First-principles data

With PBE, we obtain for CrWN$_{2}$ in Pmm2, orthorhombic (remark: doubtful) a cell volume per atom of 9.3 Å³/atom. With optB88-vdW, we obtain for Sr$_{2}$HfSnO$_{6}$ in C2/m, monoclinic a cell volume per atom of 13.8 Å³/atom. With HSE06@PBE, we obtain for Ga$_{2}$AlN$_{3}$ in P3m1, trigonal (under 9 GPa) a calculated smallest valence-to-conduction band gap at the same k-point of 4.027 eV. When Ga2AlN3 (alloy, P63mc) is measured, the band gap is 4.09 eV (film, photoluminescence peak). With PBE, we obtain for MnAuNiGe in F$\bar{4}$3m, cubic a net magnetic moment μ of 1.02 μB/atom. With MACE-MPA-0 (machine-learned potential), we obtain for CaFCl in P4/nmm, tetragonal (-1.5% (001) biaxial strain) an E$_{strain}$ of 2.105 meV per atom and an average in-plane normal stress (+ tensile, − compressive) of -1.304 GPa. With AM05, we obtain for Hf$_{2}$Si$_{2}$PI in P4mm, tetragonal (ε_[001] = -2%, uniaxial) a D(E) averaged from about 0.2 eV below to about 0.2 eV above E$_{F}$ of 0.201 states/eV per atom. With HSE06@PBE, we obtain for HfZrSe4 in Pc a calculated smallest valence-to-conduction band gap at the same k-point of 1.932 eV. Calculations on GdFe4C4 in P42/n with PBE+U yield a net magnetic moment μ of 0.51 μB/atom. With GFN1-xTB (tight binding), we obtain for ordered Sn$_{0.125}$Ge$_{0.125}$Si$_{0.75}$ in R3m, rhombohedral (under 3 GPa) a cell volume per atom of 22.5 Å³/atom. Calculations on cubic Mg$_{2}$Ge with PBE+D3 yield an isotropic aggregate V$_{P}$ of 5.955 km s⁻¹, an aggregate shear-wave velocity V$_{S}$ of 3.758 km s⁻¹ and a θ$_{D}$^el of 444.6 K. Measurements on it find a Debye temperature of 492 K (from elastic constants measured by sound velocities at 80-300 K). Calculations on Na$_{2}$SnWO$_{6}$ in R$\bar{3}$, rhombohedral (-1.5% (0001) biaxial strain) with PET-OMAD-S (machine-learned potential) yield a cell volume per atom of 11.6 Å³/atom. Calculations on LuPb$_{2}$SbO$_{6}$ in P4/mmm, tetragonal with AM05 (remark: doubtful: the gap is so narrow that the bands may be inverted) yield a directionally averaged hole effective mass (harmonic mean) of 0.787 mₑ.